Computed values

## Pb2NCl in R-3m, No. 166, pressurized to 2 GPa
GGA-PBEsol results
average DOS within approximately ±0.2 eV of the Fermi level: 0.128 states/eV per atom

## Pb6SSe3Te2 in Pm, +3% uniaxial strain along [001], other dimensions held
GFN1-xTB (tight binding) results
E_strain: 7.446 meV/atom
tension-positive uniaxial stress: 2.167 GPa

## 4H-silver in P6_3/mmc, No. 194, initial symmetry P63/mmc
PET-MAD-S 1.6 (machine-learned potential) results
V/N: 17.5 Å3/atom
experimental value: volume 18.04 Å³/atom (diffraction)

## Li2KAsO4 in I-42m, No. 121
GGA-PBEsol results
softest optical mode frequency at q = 0 (negative if unstable): 155.5 cm-1
direction-averaged optical dielectric constant: 2.873
isotropically averaged refractive index n(λ → ∞): 1.695
optical birefringence (extraordinary minus ordinary): 0.021

## wurtzite beryllium telluride
HSE06@PBE results
calculated min. direct gap: 3.488 eV
experimental value: BeTe (F-43m): smallest direct gap 4.1 eV (298 K)

## B27 iron monoboride, +2% biaxial strain in (001), no Poisson relaxation
GGA-PBE results
net magnetization: 0.62 μB per atom
experimental value: unstrained FeB (FeB type, Pnma): saturation moment per atom 0.56 μB (bulk magnetic measurements)

## Fe3Pt6Ni2Ag in C2/m, -2.4% biaxial strain in the (010) plane
GGA-PBE results
maximum distance from Ni to its first-shell neighbors: 2.835 Å
lattice strain perpendicular to the (010) planes: 2.367 %

## RhCo4Ni in P3m1, at 6 GPa
GGA-PBE results
average DOS within approximately ±0.2 eV of the Fermi level: 1.197 states/eV per atom
spin polarization near the Fermi level: -46.33 %
highest spin moment of any atom: 1.691 μ_B

## Sn2AgCd2 in I4_1/amd, No. 141
SevenNet-0 (machine-learned potential) results
V/N: 25.7 Å3/atom

## beta-molybdenum disilicide
r²SCAN results
remark: without LO-TO splitting
highest optical phonon frequency at Γ: 418 cm-1
experimental value: MoSi2 (I4/mmm): highest zone-centre phonon 440 cm⁻¹ (Raman scattering)

## Al2Cu in P4/mmm
LDA results
average DOS within approximately ±0.2 eV of the Fermi level: 0.273 states/eV per atom
average electron speed at the Fermi level: 11.16 10⁵ m/s
energy per atom referenced to the C2/m structure: 22.90 meV/atom

## Pt2TiSc in Amm2, No. 38
GGA-PBEsol results
average DOS within approximately ±0.2 eV of the Fermi level: 0.774 states/eV per atom
average electron speed at the Fermi level: 3.191 10⁵ m/s

## ordered MoS1.75Se0.25 in P3m1, No. 156, pressurized to 1 GPa
PBE+D3(BJ) results
lattice parameter along the a axis: 3.154 Å
unit cell dimension c: 24.00 Å
density ρ: 5.518 g/cm3
nearest-neighbor distance averaged over all atoms: 2.406 Å
smallest first-neighbour distance of molybdenum: 2.390 Å
maximum distance from Mo to its first-shell neighbors: 2.512 Å

## cubic barium titanate in Pm-3m, No. 221
GGA-PBE results
calculated min. direct gap: 1.864 eV
experimental value: band gap 3.41 eV (thermal gap from high-temperature equilibrium conductivity (above 600 C), conductivity minimum vs PO2)

## Al4PAs2Sb in P3m1, No. 156
LDA results
remark: without LO-TO splitting
highest optical phonon frequency at Γ: 427 cm-1

## CdZnSe2 in P-4m2
Stillinger-Weber (force field) results
remark: without LO-TO splitting
highest optical phonon frequency at Γ: 315 cm-1